Calculated properties

CdPb3Se4 (space group P4/mmm, tetragonal) (P4mm-type ordering) was studied in PET-OMat-S (machine-learned potential), where its average volume per atom equals 28.6 Å³ per atom.
Within r2SCAN, Al (space group Fm-3m, cubic) (at a pressure of 5 GPa) is found to have an average volume per atom of 15.1 Å³ per atom. Experimentally, Al (Fm-3m) at ambient pressure has a volume of 16.41 Å³/atom (diffraction).
C8H5ClN4 (space group P-1, triclinic) ((001) in-plane biaxial strain of +1%) was studied in CHGNet 0.3.0+D3(BJ) (machine-learned potential), where its average volume per atom equals 11.2 Å³ per atom. Experiment gives unstrained C8H5ClN4 (P-1) a volume of 11.48 Å³/atom (187 K, diffraction).
Within PET-OMAD-S (machine-learned potential), MgHgZnCdS4 (space group Cm) is found to have an average volume per atom of 22.8 Å³ per atom.
Within HSE06, Au2Ni6La4SiGe7 (space group I-42m, tetragonal) is found to have an average volume per atom of 17.7 Å³ per atom.
Ag2Mn2AsS6 (space group C2/m, monoclinic) (C2/m-ordered, unlike-pair fraction 67%) was studied in PBEsol (remark: not the ground state), where its average volume per atom equals 19.1 Å³ per atom.
Fe2Zr2Ta3 (space group C2/m, monoclinic) ((001) in-plane biaxial strain of +2.4%) was studied in PET-OMAD-S (machine-learned potential), where its average volume per atom equals 17.3 Å³ per atom.
Within WC, Cd5HgSe3Te3 (space group Pm, monoclinic) is found to have an average volume per atom of 30.8 Å³ per atom.
NiFeAg2Co6 (space group Amm2, orthorhombic) was studied in PET-OMat-S (machine-learned potential), where its average volume per atom equals 12.6 Å³ per atom.
Sn2Ag3Ni6Pd (space group P-3m1, trigonal) was studied in r2SCAN, where its average volume per atom equals 14.0 Å³ per atom.
AgLa4S7 (space group C2/m, monoclinic) ((010) in-plane biaxial strain of +2.4%) was studied in PBEsol, where its average volume per atom equals 24.8 Å³ per atom.
Within HISS, δ-TaN is found to have an average volume per atom of 10.4 Å³ per atom. Experimentally, TaN (P6/mmm) has a volume of 11.28 Å³/atom (diffraction).
Within MACE-MPA-0 (machine-learned potential), PtNaO6I (space group P312, trigonal) is found to have an average volume per atom of 13.9 Å³ per atom.
monoclinic Y2O3 (space group C2/m) (at 20 GPa) was studied in MS1, where its average volume per atom equals 12.4 Å³ per atom. Measurements on Y2O3 (Ia-3) at ambient pressure find a volume of 14.81 Å³/atom (diffraction).
MgLi2Br4 (space group Cmmm, orthorhombic) was studied in PBEsol, where its average volume per atom equals 23.0 Å³ per atom.
Within r2SCAN, CoGe2 (space group Cmce) (-2% uniaxial strain along [100]) is found to have an average volume per atom of 14.0 Å³ per atom.